DFT results

compound	symmetry	system	experiment	method	remark	result
wurtzite mercury(II) telluride	P6₃mc	-	HgTe (F-43m): band gap 0 eV (a semimetal, at an unstated temperature)	DFT (PBE)	-	calculated band gap 0.00 eV
AgNa3O2	R-3m	-	AgNa3O2 (Ibam): volume 14.74 Å³/atom (diffraction)	DFT-LDA	-	volume 18.7 Å³/atom
MoO3	-	sheet, -0.75% biaxial strain in its plane	-	DFT (PBE)	-	ionization energy 8.45 eV
AlIn₂As₃	I4̄m2	-	-	PET-OMAD-S (machine-learned potential)	-	volume 26.3 Å³/atom
zirconium(III) nitride	P6₃/mmc	-1% [11̄00] uniaxial strain	-	r2SCAN meta-GGA	without LO-TO splitting	highest zone-center phonon frequency 623 cm-1
paraelectric LiNbO3	R-3c	-	LiNbO3 (R3c): optical gap 3.78 eV	rSCAN	-	calculated band gap 2.97 eV
MoNb₄CN₄	R3m	-	-	optB86b-vdW	-	density of states within about 0.2 eV of the Fermi level 0.462 states/eV per atom
chromium sesquioxide	R3̄c	-0.5% isotropic strain within the (112̄0) plane	unstrained Cr2O3 (R-3c): volume 9.65 Å³/atom (diffraction)	rigid-ion Morse (force field)	-	volume 9.8 Å³/atom
GeSb₂Se₄	-	2D form	-	DFT-LDA	doubtful: the gap is so narrow that the bands may be crossed or inverted	calculated band gap 0.02 eV
Fe₂CaPbO₆	P4/mmm	-	-	DFT (PBEsol)	doubtful: it includes the strain energy of another functional's geometry	formation energy -1.58 eV/atom
In₂NP	R3m	-	-	DFT (PBEsol)	-	formation energy 0.06 eV/atom
Sn₅S₄Te	I4/m	-	-	DFT-LDA	-	volume 24.7 Å³/atom
1T-hafnium(IV) sulfide	-	-	bulk modulus 31.9 GPa	PBE+D3(BJ)	-	bulk modulus 40 GPa
strontium nitride bromide	R3̄m	-	-	r2SCAN meta-GGA	-	formation energy -1.59 eV/atom
Zn₆S₅Se	P4̄m2	+4.5% [110] uniaxial strain	-	DFT (PBEsol)	-	lattice constant a 3.879 Å; lattice constant c 15.93 Å; density 4.384 g/cm³; mean distance to the nearest neighbour 2.343 Å; shortest distance from S to its first shell of neighbours 2.336 Å; longest distance from S to its first shell of neighbours 2.337 Å
matlockite-type SrFBr	P4/nmm	-	-	DFT (PBEsol)	-	static dielectric constant 9.0
CaF2-type nickel disilicide	-	at a pressure of 16 GPa	NiSi2 (Fm-3m) at ambient pressure: volume 13.17 Å³/atom (diffraction)	DFT (PBE)	-	volume 12.3 Å³/atom
ZrSi₂O₆	C222	-2% [100] uniaxial strain	-	optB88-vdW	-	mean electron effective mass 0.69 m_e
Bi₆Te₅Se	P3m1	-	-	PBE+D3(BJ)	-	volume 32.9 Å³/atom
Au₁₀LaBa	Pmmm	-	-	PET-MAD-S 1.6 (machine-learned potential)	-	bulk modulus 93 GPa
B2NP	P-6m2	-	-	GFN1-xTB (tight binding)	doubtful: it relaxed to a cell whose proportions differ from the given one's by over 8%	mean electron effective mass 0.20 m_e
Ga₄InN₅	I4̄m2	-	-	PET-OMAD-S+D3(BJ) (machine-learned potential)	-	shear modulus (Hill average) 84.44 GPa; Young's modulus (Hill average) 218.4 GPa; elastic constant C11 317.1 GPa; elastic constant C12 66.84 GPa; elastic constant C13 142.5 GPa; elastic constant C33 245.9 GPa
TiSiC₂	P3m1	uniaxial [0001] strain of -3%, laterally clamped	-	DFT (PBE)	-	calculated smallest direct gap 1.393 eV
B1 calcium monotelluride	-	-	-	DFT (PBEsol)	-	static dielectric constant 12.4
AlGaIn₂Sb₄	Pmm2	-	-	DFT (PBE)	-	lattice constant a 4.545 Å; lattice constant b 9.089 Å; lattice constant c 6.434 Å; density 5.081 g/cm³; mean distance to the nearest neighbour 2.753 Å
LiIn	Fd-3m	-	-	r2SCAN meta-GGA	doubtful	density of states within about 0.2 eV of the Fermi level 0.129 states/eV per atom
GaNiMn₂N	P4/mmm	-	-	DFT-LDA	doubtful: it includes the strain energy of another functional's geometry	formation energy -0.42 eV/atom
PdLiKBr₄	Pmmm	-	-	DFT-LDA	doubtful	hole mass (harmonic mean over directions) 1.291 m_e
Al₃Mo₄Sc₂C₃	Cmcm	+1.6% equibiaxial strain in (001), other strain components zero	-	SevenNet-0 (machine-learned potential)	-	energy relative to the unstrained cell 8.043 meV/atom; mean in-plane stress, positive in tension 5.376 GPa
Mn₂ScSbO₆	R3	-	-	DFT-LDA	not the ground state; doubtful: it includes the strain energy of another functional's geometry	formation energy -2.10 eV/atom
wüstite (iron monoxide)	-	+1% isotropic strain within the (001) plane	-	PW91	-	net magnetic moment 2.00 μB/atom
WSrO₂Se	P4/mmm	-	-	DFT-LDA	-	volume 16.2 Å³/atom